Co2P2O7 (P21/c): calculated and measured properties

Volume: calculated: DFT (r2SCAN) 10.65 Å³/atom; PET-OMat-S (machine-learned potential) 11 Å³/atom; hybrid DFT (HSE06) 10.89 Å³/atom; DFT (PBEsol) 10.6 Å³/atom; r²SCAN+U 10.77 Å³/atom; r²SCAN+U+rVV10 10.64 Å³/atom | experiment: 10.99 Å³/atom (173 K, diffraction); 10.72 Å³/atom (293 K, diffraction); 10.95 Å³/atom (diffraction)